Computed values

wurtzite BeO (P63mc) / optB86b-vdW / cell volume per atom: 7.0 Å^3/atom [lab value: volume = 6.90 Å³/atom (diffraction)]
orpiment (arsenic trisulfide) / vdW-DF-cx / cell volume per atom: 22.0 Å^3/atom [lab value: volume = 23.38 Å³/atom (diffraction)]
CdCl2-type cobalt chloride (No. 166) / HSEsol / cell volume per atom: 22.0 Å^3/atom [lab value: volume = 21.09 Å³/atom (diffraction)]
CsCl-type ScPt / r2SCAN meta-GGA / cell volume per atom: 17.7 Å^3/atom [lab value: volume = 17.48 Å³/atom (diffraction)]
B2 nickel monoaluminide / revPBE / cell volume per atom: 12.3 Å^3/atom [lab value: volume = 11.96 Å³/atom (diffraction)]
manganese(II) bromide (No. 164) / rVV10 / cell volume per atom: 26.7 Å^3/atom
phenakite-type FLiBe / r2SCAN meta-GGA / cell volume per atom: 10.8 Å^3/atom [lab value: volume = 10.82 Å³/atom (diffraction)]
L21 Ni2HfSn / vdW-DF-cx / cell volume per atom: 14.9 Å^3/atom [lab value: volume = 15.19 Å³/atom (diffraction)]
Rb(H2SeO3)(HSeO3) (No. 19) / rev-vdW-DF2 / cell volume per atom: 13.7 Å^3/atom [lab value: volume = 13.74 Å³/atom (diffraction)]
vacancy-ordered double perovskite cesium tellurium bromide (No. 225) / r2SCAN+rVV10 / cell volume per atom: 35.6 Å^3/atom [lab value: volume = 35.71 Å³/atom (diffraction)]
Sr2CuO2Br2 (No. 139) / revPBE+D3 / cell volume per atom: 19.2 Å^3/atom [lab value: volume = 19.50 Å³/atom (diffraction)]
bcc chromium / r2SCANh / cell volume per atom: 13.8 Å^3/atom [lab value: volume = 11.99 Å³/atom (diffraction)]
sodium barium copper sulfide NaBa2Cu3S5 (No. 12) / revTPSS / cell volume per atom: 21.0 Å^3/atom [lab value: volume = 21.12 Å³/atom (150 K, diffraction)]
cesium palladium selenide Cs2PdSe8 (No. 142) / optB86b-vdW / cell volume per atom: 32.6 Å^3/atom
Co3O4 (Fd-3m) / vdW-DF3-opt2 / cell volume per atom: 9.3 Å^3/atom [lab value: volume = 9.43 Å³/atom (296 K, diffraction)]
B2 YCu / r2SCAN meta-GGA / cell volume per atom: 20.8 Å^3/atom
NaCl-type strontium telluride / HSE06 hybrid DFT / cell volume per atom: 37.6 Å^3/atom
GdMnO3 (Pnma) / vdW-DF-cx / cell volume per atom: 11.2 Å^3/atom [lab value: volume = 11.59 Å³/atom (diffraction)]
barium indium selenide Ba2In2Se5 (No. 61) / HSEsol / cell volume per atom: 30.2 Å^3/atom [lab value: volume = 30.57 Å³/atom (diffraction)]
tetragonal Nb5Ge3 / rVV10 / cell volume per atom: 17.2 Å^3/atom
lithium manganese phosphate (No. 62) / r2SCAN+U / cell volume per atom: 10.8 Å^3/atom [lab value: volume = 10.81 Å³/atom (diffraction)]
ScCu2 intermetallic (No. 139) / PBE0 / cell volume per atom: 15.2 Å^3/atom
C15 CaAl2 / DFT-LDA / cell volume per atom: 20.2 Å^3/atom [lab value: volume = 21.49 Å³/atom (diffraction)]
zirconium trisulfide (No. 11) / r2SCAN-L / cell volume per atom: 21.6 Å^3/atom